Task: estimate the PBE+D3(BJ) result for HfSSe (P-3m1) (P-3m1 atomic arrangement with 12% mixed pairs).
Answer: mean atomic volume 22.9 A^3/atom

Task: estimate the LAK result for C3Si (P3m1).
Answer: mean atomic volume 8.2 A^3/atom

Task: estimate the DFT-PBEsol result for zirconium silicate (P-42₁m).
Answer: mean atomic volume 10.2 A^3/atom
Experimentally, ZrSiO4 (I41/amd) has a volume of 10.94 Å³/atom (diffraction).

Q: What does DFT-PBEsol give for Cs₂PbGeI₆ (Fm-3m) (+2% biaxial strain parallel to (001))?
A: The mean atomic volume is 45.6 A^3/atom.

Q: What does DFT-PBEsol give for Bi₃TiAl₂O₉ (P4/mmm) (under an applied pressure of 8 GPa)?
A: The mean atomic volume is 10.7 A^3/atom.

Q: What does rev-vdW-DF2 give for SnGeSb₂Te₅ (R3m)?
A: The mean atomic volume is 31.9 A^3/atom.

Task: estimate the DFT-PBE result for FeCo₃S₈ (R-3).
Answer: mean atomic volume 13.8 A^3/atom

Q: What does PET-MAD-S 1.6 (machine-learned potential) give for Pt₄Bi₇Sb (R3)?
A: The mean atomic volume is 25.5 A^3/atom.

Q: What does PET-MAD-S 1.6+D3(BJ) (machine-learned potential) give for AlBNP (P-6m2) (-1.5% uniaxial strain along [11-20])?
A: The mean atomic volume is 14.2 A^3/atom.

Task: estimate the PET-OMAD-S (machine-learned potential) result for Al3NPAs (Imm2).
Answer: mean atomic volume 17.1 A^3/atom

Q: What does rigid-ion Morse (force field) give for MgCu₂ZrO₄ (P-6m2)?
A: The mean atomic volume is 11.6 A^3/atom.

Task: estimate the DFT-PBEsol result for SrPbTi₂O₆ (I-42m) (+3% biaxial strain parallel to (001)).
Answer: mean atomic volume 12.4 A^3/atom

Q: What does DFT-PBEsol give for TaCr3VN5 (Cm)?
A: The mean atomic volume is 8.6 A^3/atom.

Task: estimate the DFT (LDA) result for orthorhombic zinc germanium nitride (Pna2₁) (+3% biaxial strain parallel to (001)).
Answer: mean atomic volume 11.6 A^3/atom
Experiment gives unstrained ZnGeN2 (Pna21) a volume of 11.40 Å³/atom (diffraction).

Q: What does SevenNet-0 (machine-learned potential) give for Cd₅S₄Te (R3m) (-0.75% [0001] uniaxial strain)?
A: The mean atomic volume is 28.0 A^3/atom.

Task: estimate the DFT (LDA) result for PbCdTe₂ (R3m).
Answer: mean atomic volume 38.3 A^3/atom

Q: What does DFT-PBEsol give for GeSi₂ (P3m1) (-0.8% biaxial strain parallel to (11-20))?
A: The mean atomic volume is 20.6 A^3/atom.

Task: estimate the RPBE result for LaYTi2O6 (Fm-3m).
Answer: mean atomic volume 12.4 A^3/atom

Q: What does DFT-PBEsol give for SrZn2Sb2 (P-3m1)?
A: The mean atomic volume is 26.4 A^3/atom.
Experiment gives it a volume of 27.06 Å³/atom (diffraction).

Q: What does GFN1-xTB (tight binding) give for WZrS₃Se (P3m1) (+1.2% biaxial strain parallel to (0001)) (remark: doubtful: it relaxed to a cell whose proportions differ from the given one's by over 8%)?
A: The mean atomic volume is 19.8 A^3/atom.

Q: What does PET-OMAD-S (machine-learned potential) give for Pb₂ZrNbO₆ (P4/mmm) (-1.2% [100] uniaxial strain)?
A: The mean atomic volume is 13.7 A^3/atom.

Q: What does PBE+D3(BJ) give for Ga2NP (P-6m2)?
A: The mean atomic volume is 19.5 A^3/atom.

Task: estimate the EAM (force field) result for L10 NiFe (P4/mmm).
Answer: mean atomic volume 11.3 A^3/atom
In the lab, it shows a volume of 11.49 Å³/atom (diffraction).

Task: estimate the DFT (LDA) result for CdHgSe₂ (R3m).
Answer: mean atomic volume 27.5 A^3/atom